## Hg5SeTe4 (Cm)
PBEsol results
volume per atom: 33.4 Å3/atom

## FePtNi2 (Pmmm)
LDA results
volume per atom: 11.6 Å3/atom

## chalcopyrite ZnSnAs2 (I-42d)
PBE+D3(BJ) results
volume per atom: 25.6 Å3/atom
expt.: volume = 25.04 Å³/atom (diffraction)

## W6AlSiC4 (P-6m2), +1% uniaxial strain along [1-100]
MACE-MPA-0 (machine-learned potential) results
volume per atom: 12.0 Å3/atom

## Pb3ZrTi2O9 (Cm), +0.5% biaxial strain in the (001) plane
PET-MAD-S 1.6 (machine-learned potential) results
volume per atom: 13.5 Å3/atom

## Fe2CoPd (Pmmm)
PBEsol results
volume per atom: 12.2 Å3/atom

## monoclinic tungsten trioxide (P2_1/c), -1.6% uniaxial strain along [001]
SevenNet-0 (machine-learned potential) results
remark: doubtful
volume per atom: 14.3 Å3/atom
expt.: unstrained WO3 (P21/c): volume = 13.22 Å³/atom (diffraction)

## HfWSe5 (I4mm), at 3 GPa
PBE results
volume per atom: 37.3 Å3/atom

## RhCuAl (Pmmm)
MACE-MPA-0 (machine-learned potential) results
volume per atom: 16.2 Å3/atom

## SiGe2N4 (P21/m)
PET-MAD-S 1.6 (machine-learned potential) results
volume per atom: 11.6 Å3/atom

## Ba2LaRuO6 (P-1)
LAK results
volume per atom: 16.2 Å3/atom
expt.: volume = 15.59 Å³/atom (diffraction)

## NaAgClBr (R3m), +1.5% biaxial strain in the (0001) plane
PBEsol results
volume per atom: 22.9 Å3/atom

## Ba2SrTi3O9 (Pmm2), -1% uniaxial strain along [100]
rigid-ion Morse (force field) results
remark: doubtful
volume per atom: 12.5 Å3/atom

## Si3C2Ge (P3m1)
LDA results
volume per atom: 12.6 Å3/atom

## SiSn (R3m)
PET-OMat-S (machine-learned potential) results
volume per atom: 27.8 Å3/atom

## manganese selenide (P6_3/mmc), +2.4% biaxial strain in the (11-20) plane
PBEsol results
remark: not the ground state
volume per atom: 17.9 Å3/atom
expt.: unstrained MnSe (P63mc): volume = 24.70 Å³/atom (diffraction)